Computed values

Calculations on a neutral Ga(In) center (site 2 of 5) in indium gallium arsenide (In₅Ga₃As₈) (space group Pm, No. 6) (cell size N_atoms = 32) with WC (remark: doubtful: the k-points may have missed a band edge, or a crossing of bands) yield a calculated E_gap (HOMO-LUMO) of 0.055 eV.
With vdW-DF3-opt1, we obtain for the (110) surface plane of W-Ru-Zn compound WRu₂Zn (space group Fm-3m, No. 225) (6.4 Å thin film) (remark: doubtful) a mean density of states in a window of roughly ±0.2 eV centred on E_F of 0.915 states/eV per atom.
With r2SCAN+D4, we obtain for CaF2 (space group Fm-3m) an atomic volume of 13.3 A^3/atom. As measured, it has a volume of 13.59 Å³/atom (298 K, diffraction).
Calculations on KNaAsH (space group P3m1, No. 156) with HSE06 yield a calculated energy band gap of 1.41 eV.
Calculations on the (101) surface plane of Co-Pd-Ni compound Co₃PdNi₂ (space group P4/mmm, No. 123) (7.3 Å thin film) with r2SCAN yield a work function Φ of 4.52 eV.
With HSE06, we obtain for the (001) surface plane of yttrium palladium germanide (YPdGe₂) (space group Cmcm, No. 63) (6.4 Å thin film) (remark: doubtful: it includes the strain energy of another functional's geometry) an E_surf of 1.08 J m⁻².
With LDA, we obtain for Si substituting for Ge in Sc3ZnAl3Ge2 (space group P31m) (1 in 6) (remark: doubtful: it includes the strain energy of another functional's geometry) a substitution energy of 0.07 eV.
Calculations on a neutral C interstitial in SrPtGa (space group P-6m2) (24-atom cell, from the pure elements) with LDA (remark: doubtful: it includes the strain energy of another functional's geometry) yield an energy of formation of 2.00 eV.
Calculations on an In(Ga) center in GaAl₅N₃P₃ (space group P3m1, No. 156) (1/4 substitution) with r2SCAN yield a calculated E_gap (HOMO-LUMO) of 0.000 eV.
Calculations on Co substituting for V in tetragonal zircon BiVO4 (space group I41/amd) (1 in 6) with PBEsol (remark: doubtful: the moment doesn't fit the electron count, so bands are partly filled on this k-mesh) yield a calculated width of the largest electronic gap close to E_F of 0.223 eV and a calculated E_gap (HOMO-LUMO) of 0.000 eV.
Calculations on α-V₂O₅ (space group Pmmn, No. 59) with r2SCAN+D3(BJ) yield an atomic volume of 12.4 A^3/atom. In experiments on it, the volume is 12.91 Å³/atom (diffraction).
With PET-MAD-S 1.6 (machine-learned potential), we obtain for the Zr-Sc-Sn compound Zr₃Sc₃Sn₂ (space group Fmmm, No. 69) a G_Hill of 35.67 GPa, a Young's modulus (Voigt–Reuss–Hill average) of 92.58 GPa, a highest Gamma-point phonon wavenumber of the calculated cell of 246.1 cm^-1, an energy of mixing ΔE_mix (reference states: Sc₃Sn and Zr₃Sn, both in space group Pm-3m) of 23.54 meV/atom, a ν (Hill average) of 0.298 and a polycrystalline longitudinal elastic wave velocity v_l of 4.540 km/s.
Calculations on the (110) surface of NbV4W5 (space group P4/mmm) (4.4 Å film) with LDA yield a mean density of states in a window of roughly ±0.2 eV centred on E_F of 1.409 states/eV per atom.
Calculations on sodium gallium germanide (Na₅GaGe₂) (space group P2₁/m, No. 11) with r2SCAN yield a calculated width of the largest electronic gap close to E_F of 0.428 eV and a calculated E_gap (HOMO-LUMO) of 0.428 eV.
With PBEsol, we obtain for strontium indium oxide (Sr₂In₂O₅) (space group C2/m, No. 12) a calculated energy band gap of 1.66 eV.
Calculations on a neutral V(In) center (next to 1 Al, 4 In and 7 Mg) in Mg-In-Al compound Mg₅In₆Al (space group Immm, No. 71) (vs. pure elements, 36 atoms/cell) with HSE06 (remark: doubtful: it includes the strain energy of another functional's geometry) yield an energy of formation of 0.70 eV.
Calculations on the (100) surface plane of yttrium niobium nitride (YNbN₂) (space group Pnma, No. 62) (5.6 Å thin film) with AM05 yield an E_vac − E_VBM of 3.34 eV.
Calculations on a slab model of the (111) surface of Yb-Pb compound YbPb₃ (ca. 8 Å thick) with HSE06 yield a mean density of states in a window of roughly ±0.2 eV centred on E_F of 0.559 states/eV per atom.
Calculations on MgCu2SiS4 (space group I-42m) with HSE06 yield a calculated energy band gap of 2.96 eV. Experimentally, MgCu2SiS4 (Pmn21) has a band gap of 3.2 eV (powder, UV/Vis/NIR diffuse reflectance).
Calculations on a neutral V(Zn) center in scandium zinc gallium oxide (ScZnGaO₄) (space group R3m, No. 160) (vs. pure elements, 28 atoms/cell) with r2SCAN yield an energy of formation of 6.41 eV.
With OFR2, we obtain for lutetium scandium hafnium nitride (Lu₃ScHfN₄) (space group Cm, No. 8) (remark: doubtful: it includes the strain energy of another functional's geometry) an energy of mixing ΔE_mix (reference states: Sc₄HfN₄ and Lu₄HfN₄, both in space group I4/m) of 9.227 meV/atom.
With HSE06, we obtain for Re substituting for Si in Nb5Si3 (space group P63/mcm) (1 in 12) a substitution energy of 2.09 eV.
Calculations on Ca4PdAu2Ag (space group R-3m) with r2SCAN+D3(BJ)+SOC yield a mean density of states in a window of roughly ±0.4 eV centred on E_F of 0.528 states/eV per atom.
Calculations on the (110) surface of OsAl2 (space group I4/mmm) (8.9 Å film) with TASK yield a work function Φ of 4.32 eV.